Computed values

crystal  space group  theory  result  observed
Be5Ni5P  No. 160  r2SCAN  average volume per atom 9.1 Å^3/atom  -
ThCr2Si2-type Co2TlS2  No. 139  r2SCAN  magnetic moment per atom 0.00 Bohr magnetons per atom  net moment = 0.328 μB/atom (from the saturation magnetisation)
WNb3B2C3  No. 160  r2SCAN  average volume per atom 10.3 Å^3/atom  -
PbCsH3  No. 221  r2SCAN  average volume per atom 19.9 Å^3/atom  -
Mn3Fe9B2P4  P-62m  PBE  ρ_calc 6.99 g/cm3; ΔE vs. competing phases 89 meV/atom; cohesive energy (E_coh) 4.95 eV per atom; DOS at the Fermi level 0.58 per eV per atom  -
sodium hexafluoroantimonate(V)  No. 148  PBE  enthalpy of formation -2.50 eV per atom  NaSbF6 (Fm-3m): formation enthalpy = -2060 kJ/mol (298 K)
ZnP4  P41212  HSE06  theoretical band gap Eg 1.55 eV  -
AlLiSiS4  No. 82  HSE06  theoretical band gap Eg 4.31 eV  -
Sr4SiI2Br2  C2/m  r²SCAN+rVV10  G 9.3 GPa; Young's modulus E 23.7 GPa  -
CuLi2CsF5  No. 15  r2SCAN  enthalpy of formation -2.58 eV per atom  -
RhO(OH)  Pmn21  r2SCAN  ρ_calc 6.83 g/cm3  -
LiVN  P4/nmm  r2SCAN  average volume per atom 9.7 Å^3/atom  -